| Formula | Space group | System | Theory | Remark | Result | experimental value |
|---|---|---|---|---|---|---|
| PdCo2 | P-3m1 | - | PBE | - | density 9.875 g/cm³; mean distance to the nearest neighbour 2.495 Å; lattice constant a 2.629 Å; lattice constant c 6.301 Å; mean distance from the Pd site to its 12 nearest neighbours 2.652 Å | - |
| CdZnSi | P-6m2, hexagonal | - | PBE+D3(BJ) | - | calculated band gap 0.0 eV | - |
| Sr3Bi2O8 | R-3m | - | PBEsol | - | density 6.198 g/cm³; mean distance to the nearest neighbour 2.085 Å; lattice constant a 6.082 Å; lattice constant c 20.29 Å; mean distance from the Bi site to its 4 nearest neighbours 1.992 Å | - |
| SiGe | P3m1 | +3% biaxial strain in the (0001) plane, other dimensions held | Tersoff (force field) | without LO-TO splitting | highest zone-center phonon 478 cm⁻¹ | Si0.5Ge0.5 (diamond-type random alloy, Fd-3m): highest zone-centre phonon 490 cm⁻¹ (film, 300 K, Raman scattering) |